Computed values

According to MACE-MPA-0 (machine-learned potential), CaO6PbTi2 (Pmm2, no. 25) (remark: without LO-TO splitting) has a highest zone-center phonon of 772 cm⁻¹.

At the MACE-MPA-0 (machine-learned potential) level, MgNaO3P (Cmcm, no. 63) (remark: without LO-TO splitting) shows a highest zone-center phonon of 794 cm⁻¹.

According to PBE, lanthanum lutetium oxide (P3m1, no. 156) (-0.8% biaxial strain in the (0001) plane) (remark: without LO-TO splitting) has a highest zone-center phonon of 510 cm⁻¹.

At the PET-OMat-S (machine-learned potential) level, ZnCdHgSe3 (P3m1) (remark: without LO-TO splitting) shows a highest zone-center phonon of 203 cm⁻¹.

At the SevenNet-0 (machine-learned potential) level, BN3Sc2 (P-3m1, no. 164) (remark: without LO-TO splitting) shows a highest zone-center phonon of 920 cm⁻¹.

At the PBEsol level, As3Ga2In (I-4m2, no. 119) (+0.8% biaxial strain in the (001) plane) (remark: without LO-TO splitting) shows a highest zone-center phonon of 247 cm⁻¹.

At the PBE level, half-Heusler BiNiSc (-1.6% biaxial strain in the (001) plane) (remark: without LO-TO splitting) shows a highest zone-center phonon of 227 cm⁻¹.

At the EAM (force field) level, Al3Co4Ti (Im-3m, no. 229) (remark: without LO-TO splitting) shows a highest zone-center phonon of 339 cm⁻¹.

At the PBE level, cubic barium zirconate (+2.4% biaxial strain in the (110) plane, other dimensions held) (remark: without LO-TO splitting) shows a highest zone-center phonon of 438 cm⁻¹. Measurements on unstrained BaZrO3 (cubic perovskite, Pm-3m) find a highest zone-centre phonon of 516 cm⁻¹ (single crystal, infrared reflectivity with Kramers-Kronig analysis).

At the SevenNet-0 (machine-learned potential) level, AlB3N2Sb2 (P3m1) (remark: without LO-TO splitting) shows a highest zone-center phonon of 1130 cm⁻¹.

According to PET-OMat-S (machine-learned potential), Bi2GeSeTe3 (Imm2, no. 44) (remark: without LO-TO splitting) has a highest zone-center phonon of 222 cm⁻¹.

At the PBE+D3(BJ) level, ordered WS1.5Se0.5 (P3m1, no. 156) (+1% biaxial strain in the (0001) plane, other dimensions held) (remark: without LO-TO splitting) shows a highest zone-center phonon of 425 cm⁻¹.

According to PET-OMAD-S (machine-learned potential), Nb3W2 (Fmmm, no. 69) (remark: without LO-TO splitting) has a highest zone-center phonon of 198 cm⁻¹.

According to PBEsol, cubic rubidium lead iodide (Pm-3m, no. 221) (remark: without LO-TO splitting) has a highest zone-center phonon of 89 cm⁻¹.

According to CHGNet 0.3.0 (machine-learned potential), BaSrNiO3 (Imm2) (remark: without LO-TO splitting) has a highest zone-center phonon of 491 cm⁻¹.

At the PBE level, BaNCSCl (P21/m) (-1.5% uniaxial strain along [010]) (remark: without LO-TO splitting) shows a highest zone-center phonon of 2077 cm⁻¹.

At the PET-OMat-S (machine-learned potential) level, AlBi2O6Ru (Pmm2, no. 25) (remark: without LO-TO splitting) shows a highest zone-center phonon of 659 cm⁻¹.

At the PBEsol level, a sheet of GaSe (remark: without LO-TO splitting) shows a highest zone-center phonon of 313 cm⁻¹.

According to SevenNet-l3i5 (machine-learned potential), NiPd (P-3m1, no. 164) (remark: without LO-TO splitting) has a highest zone-center phonon of 291 cm⁻¹.

According to LDA, BInNP (P-6m2, no. 187) (remark: without LO-TO splitting) has a highest zone-center phonon of 438 cm⁻¹.

According to MACE-MPA-0 (machine-learned potential), Hf2LaNaSe6 (Amm2, no. 38) (remark: without LO-TO splitting) has a highest zone-center phonon of 239 cm⁻¹.

At the PBE level, half-Heusler yttrium palladium bismuthide (remark: without LO-TO splitting) shows a highest zone-center phonon of 152 cm⁻¹.

According to MACE-MPA-0 (machine-learned potential), YTaO4 (C2/m) (remark: without LO-TO splitting) has a highest zone-center phonon of 812 cm⁻¹. In the lab, YTaO4 (M fergusonite (monoclinic)) shows a highest zone-centre phonon of 825 cm⁻¹ (Raman-active modes only, Raman spectroscopy).

At the GFN1-xTB (tight binding) level, Mo3VS8 (Imm2) (remark: doubtful: it relaxed to a cell whose proportions differ from the given one's by over 8%; without LO-TO splitting) shows a highest zone-center phonon of 408 cm⁻¹.